{"compound": "intermetallic ReInAl2", "space_group": "I4/mmm", "method": "HSE06", "calculated band gap [eV]": 0.0}
{"compound": "Rb4AuI2Cl", "space_group": "P2/m", "method": "MACE-MPA-0+D3(BJ) (machine-learned potential)", "bulk modulus [GPa]": 14}
{"compound": "Li2RaGeSe4", "space_group": "I-42m", "system": "under biaxial strain of +0.8% in the (001) plane", "method": "PET-MAD-S 1.6 (machine-learned potential)", "volume [Å³/atom]": 28}
{"compound": "InGeTe2", "space_group": "R-3m", "system": "+1% [1-100] uniaxial strain, lateral dimensions fixed", "method": "LDA (VWN)", "calculated band gap [eV]": 0.0}
{"compound": "Ti3Ga", "space_group": "I4/mmm", "method": "HSE06", "volume [Å³/atom]": 16, "experiment": "Ti3Ga (P63/mmc): volume 16.54 Å³/atom (diffraction)"}
{"compound": "Li2Cd2BrCl5", "space_group": "P1", "method": "AM05", "volume [Å³/atom]": 22}
{"compound": "TiCuB", "space_group": "Cmcm", "system": "-2.25% biaxial strain in the (001) plane", "method": "PBEsol", "lowest optical phonon at the zone centre (negative if imaginary) [cm⁻¹]": 194.8}
{"compound": "La6AsP2Sb3", "space_group": "C2/m", "method": "r2SCAN", "mean distance from As to its 6 nearest neighbours [Å]": 3.115, "mean distance from P to its 6 nearest neighbours [Å]": 3.081}
{"compound": "tetranickel nitride", "space_group": "Pm-3m", "system": "under biaxial strain of +2.4% in the (001) plane", "method": "optB88-vdW+SOC", "calculated band gap [eV]": 0.0}
{"compound": "tin zirconium fluoride SnZrF6", "space_group": "Fm-3m", "method": "DSH", "calculated smallest direct gap [eV]": 8.090}
{"compound": "Ag3TaSSe3", "space_group": "R3m", "system": "under biaxial strain of -2.25% in the (0001) plane", "method": "r2SCAN", "static dielectric constant": 5}
{"compound": "Zr2SSe3", "space_group": "P-3m1", "method": "rVV10", "remark": "without LO-TO splitting", "highest zone-center phonon [cm-1]": 294}
{"compound": "magnesium cobalt boride MgCoB", "space_group": "P4/nmm", "method": "PBEsol", "resistivity at 300 K [μΩ cm]": 13}
{"compound": "CsLiSeO4", "space_group": "F-43m", "method": "r2SCAN", "remark": "doubtful", "hole mass (harmonic mean over directions) [m_e]": 2.367}
{"compound": "silicon carbide", "space_group": "I212121", "system": "+1% biaxial strain in (001), no Poisson relaxation", "method": "PBEsol", "energy relative to the unstrained cell [meV/atom]": 2.746, "mean in-plane stress, positive in tension [GPa]": 4.037}
{"compound": "ordered In0.25Al0.75Sb", "space_group": "Pmm2", "method": "MGGAC", "calculated band gap [eV]": 1.8}
{"compound": "ZnIn3SbTe4", "space_group": "P1", "method": "PET-OMat-S+D3(BJ) (machine-learned potential)", "bulk modulus [GPa]": 28}
{"compound": "rubidium potassium iridium fluoride Rb2KIrF6", "space_group": "Fm-3m", "method": "HSE06", "calculated smallest direct gap [eV]": 4.716}
{"compound": "barium vanadium nickel phosphide BaVNiP2", "space_group": "I-4m2", "method": "SevenNet-0 (machine-learned potential)", "volume [Å³/atom]": 19}
{"compound": "Cu2Al2SeSTe2", "space_group": "C2", "system": "+3% uniaxial strain along [010]", "method": "r2SCAN", "lowest optical phonon at the zone centre (negative if imaginary) [cm⁻¹]": 59.15}
{"compound": "lithium copper bromide Li4CuBr5", "space_group": "R3m", "method": "LDA+U+SOC", "calculated smallest direct gap [eV]": 2.213}
{"compound": "Cu2InGaSe2S2", "space_group": "Fmm2", "method": "r2SCAN+D3(BJ)-ATM", "calculated band gap [eV]": 0.4, "experiment": "Cu2InGaSe2S2 (alloy, I-42d): band gap 1.56 eV (nanostructure, 295 K, optical absorption)"}
{"compound": "CaGe", "space_group": "Cmcm", "system": "-1.5% biaxial strain in the (001) plane", "method": "HSE06", "volume [Å³/atom]": 24}
{"compound": "gallium selenide", "space_group": "Pnnm", "method": "r2SCAN50", "volume [Å³/atom]": 26, "experiment": "GaSe (P63/mmc): volume 24.24 Å³/atom (diffraction)"}
{"compound": "Ba2BN2I", "space_group": "R-3m", "method": "r2SCAN", "lowest optical phonon at the zone centre (negative if imaginary) [cm⁻¹]": 37.35, "mean lattice thermal conductivity at 300 K [W/(m K)]": 2.795, "lattice thermal conductivity across the c axis at 300 K [W/(m K)]": 3.441, "lattice thermal conductivity along the c axis at 300 K [W/(m K)]": 1.505, "mean lattice thermal conductivity at 300 K with a single isotope of each element [W/(m K)]": 2.802}
{"compound": "Cd5OSe4", "space_group": "I-4m2", "method": "HSE06", "volume [Å³/atom]": 26}
{"compound": "sodium cyanide", "space_group": "Pnma", "method": "HSE06", "calculated smallest direct gap [eV]": 7.612}
{"compound": "BaLaNO", "space_group": "R3m", "system": "under biaxial strain of +0.5% in the (10-10) plane", "method": "MACE-MPA-0 (machine-learned potential)", "energy relative to the unstrained cell [meV/atom]": 0.501, "mean in-plane stress, positive in tension [GPa]": 0.797}
{"compound": "BaSrAu4Ag2Zn4", "space_group": "C2/m", "method": "HSE06", "volume [Å³/atom]": 22}
{"compound": "RbAs", "space_group": "Cmcm", "system": "on the lattice of CsAs", "method": "LDA", "remark": "doubtful", "mean Fermi velocity [10⁵ m/s]": 4.394}
{"compound": "Rb2InScS4", "space_group": "P-3m1", "method": "HSE06", "volume [Å³/atom]": 25}
{"compound": "intermetallic SrLaIr", "space_group": "Cmcm", "method": "MACE-MPA-0 (machine-learned potential)", "remark": "without LO-TO splitting", "highest zone-center phonon [cm-1]": 128}